Calculated properties

Calculations on a C$_{2}$Si(11$\bar{2}$0) slab (#156) (8.8 Å thick) with PBE yield an ionization energy of 4.92 eV.
Calculations on a NaNCO(11$\bar{2}$0) slab (#160) (3.5 Å thick) with PBE yield an ionization energy of 6.55 eV.
With PBEsol, we obtain for the (010) surface of Ca2Si2As3Br3 (Cm) (8.2 Å film) an ionization energy of 5.38 eV.
Calculations on an ordered Zr$_{0.5}$Ti$_{0.5}$O$_{2}$(100) slab (#12) (18.2 Å thick) with PBEsol yield an ionization energy of 7.08 eV.
Calculations on the (010) surface of SnSiGe2 (Fmm2) (9.9 Å film, hydrogen-capped) with PBEsol yield an ionization energy of 4.46 eV.
Calculations on an ordered Cs$_{0.5}$Rb$_{0.5}$Cl(10$\bar{1}$0) slab (#164) (4.0 Å thick) with HSE06@PBE yield an ionization energy of 7.02 eV.
Calculations on a tetragonal rutile stannic oxide(001) slab (6.4 Å thick) with LDA yield an ionization energy of 7.04 eV. Measurements on SnO2 (rutile, P42/mnm) find an ionisation energy of 8.5 eV.
With PBE+D3, we obtain for a 2D sheet of bismuth tribromide (BiBr$_{3}$) (#162) (2 monolayers) an ionization energy of 7.24 eV.